Formula, Symmetry, System, Functional, Remark, Result, observed
rhombohedral ScGaAl2O6, R3, R3 order with 50% unlike pairs, DFT (PBEsol), -, hole effective mass (harmonic mean over directions) 2.198 m0; configurational energy relative to the ordered R3 structure containing 100% unlike pairs 7.469 meV/atom, -
monoclinic Al8Te2Se3S3, Cm, -, r2SCAN+D3(BJ), -, avg. NN distance at the Al site (4 neighbors) 2.480 Å, -
Ba2YTaO6, Fm-3m, -, DFT (PBE), -, average high-frequency dielectric constant 4.607; long-wavelength index of refraction (isotropic average) 2.146; optical anisotropy Δn (ne − no) 0.000, -
monoclinic ZrHfSi4, P2/c, -, DFT (PBEsol), -, density of electronic states g(E) within roughly 0.4 eV on either side of the Fermi level 0.333 states/eV per atom, -
kappa-carbide Fe3AlC, -, -, r2SCAN meta-GGA, -, net spin moment 1.02 μ_B/atom, -
tetragonal Sr2ZrIrO6, P4/mmm, -, SCAN, doubtful: it includes the strain energy of another functional's geometry, ΔHf -2.69 eV/atom, -
rhombohedral PbBi2ZrO6, R3, R3 order with 80% unlike pairs, SevenNet-0+D3(BJ) (machine-learned potential), -, ΔHf -1.85 eV/atom, -
Sn, Pm-3m, -, DFT (PBEsol), -, D_calc 7.061 g/cm³; average nearest-neighbor distance ⟨dNN⟩ 3.034 Å; lattice parameter a 3.034 Å; avg. NN distance at the Sn site (6 neighbors) 3.034 Å, "Sn (white tin, I41/amd): density = 7.3 g/cm³ (293 K)"
TaMoN2, P-6m2, -, DFT-LDA, -, cell volume per atom 10.1 Å^3/atom, -
tetragonal LuTaO4, P-4m2, -, LDA (VWN), doubtful, electron band mass 0.63 m0, -
B2O3, R-3c, -, GLLB-SC, doubtful, hole effective mass (harmonic mean over directions) 1.942 m0, -
VS2, -, sheet, SevenNet-0 (machine-learned potential), without LO-TO splitting, maximum zone-center phonon frequency (no LO-TO splitting) 347 cm^-1, -
Ca3Ag3AsP2, P-62c, -, PET-OMat-S (machine-learned potential), -, bulk modulus B0 64 GPa, -
HfZrCN, R3m, -1.5% biaxial strain in the (0001) plane, DFT (PBEsol), -, strain perpendicular to the (0001) plane 0.944 %, -
Lu2ScNb, Pmm2, -, DFT-LDA, -, ΔHf 0.17 eV/atom, -
tetragonal Ga2AlP3, I-4m2, -, DFT (PBE), -, calculated electronic band gap 1.68 eV, -
orthorhombic Li2HOCl, Pnma, -, PBE0@PBE, -, "calculated direct gap Eg,dir 7.634 eV", -
zinc-blende AlP, -, -, RPBE, -, cell volume per atom 21.2 Å^3/atom, -
tetragonal Fe5Co4Pd, P4/mmm, -, SevenNet-0 (machine-learned potential), doubtful: it relaxed to a cell whose proportions differ from the given one's by over 8%, cell volume per atom 11.9 Å^3/atom, -
Sr2CaF6, Immm, at 15 GPa, DFT (PBEsol), -, distance from F to its farthest first-shell neighbor 2.870 Å; volume change -13.15 %, -
tetragonal Fe4Co5Ni, P4/mmm, -, PET-OMat-S (machine-learned potential), -, shear modulus (VRH average) 67.92 GPa; E_Hill 180.7 GPa; second-order elastic constant C11 216.3 GPa; second-order elastic constant C12 171.1 GPa; second-order elastic constant C13 155.1 GPa; second-order elastic constant C33 207.4 GPa, -
rhombohedral Fe3SO6, R3, -, rSCAN, doubtful: it includes the strain energy of another functional's geometry, ΔHf -1.25 eV/atom, -
tetragonal Hg3S2Se, I-4m2, -, PBE+D3(BJ), -, cell volume per atom 27.3 Å^3/atom, -
orthorhombic HfWO5, Pmc2_1, -, DFT (PBE), doubtful: it includes the strain energy of another functional's geometry, ΔHf -2.59 eV/atom, -
orthorhombic BaBiO2Cl, Cmcm, +2% biaxial strain in the (001) plane, r2SCAN+D4, -, lowest ω_opt(Γ) (< 0 if imaginary) 72.04 cm^-1, -
monoclinic CoPt2NiV4, Pm, -, DFT (PBE), -, ΔHf -0.28 eV/atom, -
cubic FeAu7, Fm-3m, -, PET-OMat-S (machine-learned potential), not the ground state, cell volume per atom 17.4 Å^3/atom, -
pyrochlore La2Ti2O7, Fd-3m, -3% uniaxial strain along [110], DFT (PBE), -, cell volume per atom 12.9 Å^3/atom, unstrained La2Ti2O7 (P21): volume = 12.65 Å³/atom (diffraction)
cubic Mg3ZnTe4, P-43m, -, DFT (PBE), -, lattice parameter a 6.428 Å; D_calc 4.055 g/cm³; average nearest-neighbor distance ⟨dNN⟩ 2.744 Å; smallest first-neighbour distance of magnesium 2.811 Å; distance from Mg to its farthest first-shell neighbor 2.811 Å, -
orthorhombic Rb2NiTe2, Immm, +4.5% shear strain between [100] and [010], DFT (PBE), -, strain energy per atom 2.949 meV/atom; shearing stress 0.602 GPa, -
InGaAlN3, Cc, -, DFT (PBE), -, ΔHf -0.58 eV/atom, -
hexagonal Au2AlSn, P-6m2, -2.25% uniaxial strain along [0001], revPBE, -, lowest ω_opt(Γ) (< 0 if imaginary) 45.84 cm^-1, -